{"formula": "HfSi3C2Ge2", "sg": "P3m1", "case": "at 16 GPa", "xc": "SCAN", "theoretical band gap [eV]": 0.00}
{"formula": "ordered AlSe0.5S0.5", "sg": "P-6m2", "case": "on the lattice of Ga2SeS", "xc": "PBE+D3(BJ)", "mean distance to the nearest neighbour [Å]": 2.391, "mean distance from the Al site to its 4 nearest neighbours [Å]": 2.433}
{"formula": "ordered Ta0.5Nb0.5VO5", "sg": "Pm", "xc": "DFT-PBEsol", "hole mass (harmonic mean over directions) [m_e]": 1.986}
{"formula": "CsPbCl2Br", "sg": "P4/mmm", "case": "-3% uniaxial strain along [100]", "xc": "GW (G0W0 from PBE)", "theoretical smallest direct gap [eV]": 2.477, "expt.": "unstrained CsPbCl2Br (alloy, Pnma): band gap = 2.88 eV"}
{"formula": "InGaAl6N8", "sg": "Pm", "case": "+2.4% uniaxial strain along [010], other dimensions held", "xc": "DFT-PBEsol", "energy relative to the unstrained cell [meV/atom]": 6.504, "uniaxial stress, positive in tension [GPa]": 7.830}
{"formula": "InSbTe3", "sg": "Cc", "xc": "MACE-MPA-0 (machine-learned potential)", "formation energy [eV per atom]": -0.16}
{"formula": "MgLa2TiO6", "sg": "R-3", "xc": "MACE-MPA-0 (machine-learned potential)", "volume [Å³ per atom]": 12.4, "expt.": "MgLa2TiO6 (P21/c): volume = 12.10 Å³/atom (diffraction)"}
{"formula": "ordered RbIn0.5Ga0.5Se2", "sg": "I-42m", "xc": "mBJ", "hole mass (harmonic mean over directions) [m_e]": 0.839}
{"formula": "ScLiZr2O6", "sg": "I-42m", "xc": "SevenNet-l3i5 (machine-learned potential)", "formation energy [eV per atom]": -2.94}
{"formula": "Sr2CaO3", "sg": "P-3m1", "case": "+2.4% biaxial strain in the (0001) plane", "xc": "WC+SOC", "theoretical band gap [eV]": 3.22}
{"formula": "GeZrO3", "sg": "Pm-3m", "xc": "HSE06@PBE", "theoretical band gap [eV]": 2.82}
{"formula": "Zn2InAlO5", "sg": "P6_3/mmc", "case": "-1% biaxial strain in the (0001) plane", "xc": "DFT-r2SCAN", "energy relative to the unstrained cell [meV/atom]": 2.126, "mean in-plane stress, positive in tension [GPa]": -3.051}
{"formula": "Sc2InN3", "sg": "I4/mmm", "case": "-0.75% uniaxial strain along [001]", "xc": "DFT-PBE", "lowest optical phonon at the zone centre (negative if imaginary) [cm⁻¹]": 130.3}
{"formula": "HgGeSe2", "sg": "P-6m2", "xc": "r2SCAN+rVV10", "remark": "doubtful: it includes the strain energy of another functional's geometry", "formation energy [eV per atom]": 0.06}
{"formula": "Sc3YIn2B3N9", "sg": "P31m", "xc": "SevenNet-0 (machine-learned potential)", "remark": "without LO-TO splitting", "highest zone-center phonon [cm⁻¹]": 1372}
{"formula": "NaSr2AsI2", "sg": "P-6m2", "xc": "PET-MAD-S 1.6 (machine-learned potential)", "remark": "without LO-TO splitting", "highest zone-center phonon [cm⁻¹]": 190}